| crystal | symmetry | system | measured | method | remark | result |
|---|---|---|---|---|---|---|
| Au | Fm-3m | - | shear modulus 28 GPa (hard), Young's modulus 80 GPa (fcc, 298 K), C11 190 GPa (fcc, 298 K), C12 161 GPa, C44 42.3 GPa, Poisson's ratio 0.42 | CHGNet 0.3.0 (machine-learned potential) | - | shear modulus (VRH average) 7.72 GPa; isotropic Young's modulus in the Voigt–Reuss–Hill (VRH) scheme 22.63 GPa; C11 115.3 GPa; C12 103.4 GPa; C44 9.18 GPa; Poisson's ratio from the Hill-averaged bulk and shear moduli 0.465 |
| tiemannite (HgSe) | - | under biaxial strain of +4.5% in the (001) plane, other dimensions fixed | unstrained HgSe (F-43m): highest zone-centre phonon 133 cm⁻¹ (90 K, Raman scattering) | GGA-PBEsol | without LO-TO splitting | highest Γ-point phonon frequency 100 1/cm |
| SnSiO4 | P2, #3 | - | - | MACE-MPA-0 (machine-learned potential) | - | cell volume per atom 18 Å^3/atom |
| Ta2W3C2N3 | P3m1, #156 | -0.5% equibiaxial strain in (0001) | - | GGA-PBEsol | - | out-of-plane strain normal to (0001) 0.222 % |
| CdF2 | - | two-dimensional crystal, in-plane strain: +1%, biaxial | - | GGA-PBE | doubtful | harmonic mean of the directional hole effective masses 2.941 m₀ |
| GaInN2 | P4/mmm | - | - | GGA-PBEsol | - | calculated density 7.883 g/cm³; ⟨dNN⟩ 2.234 Å; a-axis lattice constant 3.166 Å; cell parameter along the c axis 4.468 Å; mean bond length between the Ga site and its 6 nearest neighbours 2.237 Å |
| MgInAlO4 | R3m, #160 | under uniaxial strain of -2.4% in the [0001] direction | - | SevenNet-l3i5 (machine-learned potential) | - | elastic strain energy 3.926 meV/atom; tension-positive uniaxial stress -4.514 GPa |
| Ti4VN5 | R-3m, #166 | - | - | MACE-MPA-0 (machine-learned potential) | - | formation energy from the elements -1.6 eV per atom |
| KScTi2O6 | Amm2, #38 | - | - | r²SCAN | - | a-axis lattice constant 7.657 Å; lattice constant b 5.440 Å; cell parameter along the c axis 5.687 Å; calculated density 3.866 g/cm³; ⟨dNN⟩ 1.969 Å |
| BiSbSTe2 | R3m, #160 | - | - | PBE+D3(BJ) | - | electron effective mass m* 0.22 m₀ |
| PtNiCuAl3 | P3m1, #156 | - | - | TPSS | doubtful: it includes the strain energy of another functional's geometry | formation energy from the elements -0.6 eV per atom |
| rutile SnO2 | P42/mnm | started as rutile | volume 11.92 Å³/atom (diffraction) | MACE-MPA-0 (machine-learned potential) | - | cell volume per atom 13 Å^3/atom |
| GaAl2As3 | Cm, #8 | ordered Cm structure with 39% unlike-atom pairs | - | GGA-PBEsol | - | shear sound speed (polycrystalline) 3.089 km s⁻¹; Debye temperature (elastic) 359.7 K |
| CuZr | Pm-3m | -0.8% uniaxial strain along [110] | - | GGA-PBE | doubtful | magnetic moment 0.2 μB per atom |
| Mg3Cd3Zn2O8 | Pmm2, #25 | +3% equibiaxial strain in (001) | - | MACE-MPA-0 (machine-learned potential) | - | elastic strain energy 14.41 meV/atom; mean in-plane stress σ∥ (positive = tensile) 6.660 GPa |
| BaSrGe2O6 | P4/mmm, #123 | - | - | rigid-ion Morse (force field) | - | shear modulus (VRH average) 100.9 GPa; isotropic Young's modulus in the Voigt–Reuss–Hill (VRH) scheme 258.0 GPa; C11 264.9 GPa; C12 162.4 GPa; C13 157.9 GPa; C33 258.6 GPa |